compound, space group, case, theory, remark, result, measured
LaKSiS4, No. 11, "-1.5% uniaxial deformation along [100], cell otherwise fixed", MACE-MPA-0 (machine-learned potential), -, ΔE vs. the undeformed cell 1.053 meV/atom; uniaxial stress (tension positive) -0.846 GPa, -
zinc-blende GaN, F-43m, +1.2% biaxial strain in the (110) plane, GLLB-SC, -, computed minimum direct band gap 2.735 eV, "unstrained GaN (zincblende, F-43m): band gap 3.3 eV (0 K)"
Cr3Ti3S, No. 8, biaxially strained by +1.6% in the (010) plane, PET-MAD-S 1.6 (machine-learned potential), -, volume per atom 14 Å3/atom, -
Zn2TlNaF6, No. 25, under 2.5 GPa, GGA-PBEsol, -, m_e* 0.60 m_e, -
InAlS3, Cm, -3% uniaxial strain along [010], CHGNet 0.3.0+D3(BJ) (machine-learned potential), -, ΔE vs. the undeformed cell 3.268 meV/atom; uniaxial stress (tension positive) -1.997 GPa, -
ZrHf2GeO8, No. 3, -, GGA-PBE, doubtful, hole effective mass (harmonic mean over directions) 4.673 m_e, -
InNi2Ag3, No. 187, "under biaxial strain of +2% in the (0001) plane, other dimensions fixed", r²SCAN, -, density of electronic states g(E) within roughly 0.2 eV on either side of the Fermi level 0.597 states/eV per atom; avg. in-plane stress (+ = tension) 4.189 GPa, -
ZrO2, No. 60, -, RPBE, -, computed minimum direct band gap 4.394 eV, "ZrO2 (monoclinic, P21/c): smallest direct gap 5.3 eV (electron energy loss spectroscopy)"
CaO, -, biaxially strained by +2% in the (001) plane, PBEsol+D4, -, volume per atom 14 Å3/atom, "unstrained CaO (Fm-3m): volume 13.92 Å³/atom (298 K, diffraction)"
B2NP, R3m, -, DFT-LDA, -, E_f -0.6 eV per atom, -
AgCu2Sn, Amm2, "+1.5% biaxial strain in the (100) plane, other dimensions held", PW91, -, density of electronic states g(E) within roughly 0.2 eV on either side of the Fermi level 0.264 states/eV per atom, -
CdTe, No. 181, -, GGA-PBE, -, density 6.174 g/cc; average nearest-neighbour interatomic distance 2.896 angstrom; length of lattice vector a 4.619 angstrom; lattice parameter c 10.48 angstrom; avg. NN distance at the Cd site (4 neighbors) 2.896 angstrom, CdTe (F-43m): density 5.9 g/cm³ (298 K)
Cu2Na2TeO6, No. 12, +1.5% strain applied along the [001] axis, HSE, -, computed bandgap energy 3.8 eV, -
Ga2MnSiO6, No. 187, -, GGA-PBE, -, density of electronic states g(E) within roughly 0.2 eV on either side of the Fermi level 0.134 states/eV per atom; near-E_F spin polarization 3.03 %; maximum spin magnetic moment on a single atom 4.329 Bohr magnetons, -
LiKSe, No. 129, -, GGA-PBEsol, -, lowest zone-center optical phonon frequency (negative if imaginary) 91.35 1/cm; average ε_∞ 4.124; polarization-averaged long-wavelength refractive index 2.031; refractive index difference n_e − n_o -0.052, -
ordered Sn0.1Si0.4Ge0.5, No. 8, biaxially strained by +2.4% in the (010) plane, GGA-PBE, -, ΔE vs. the undeformed cell 12.46 meV/atom; avg. in-plane stress (+ = tension) 3.393 GPa, -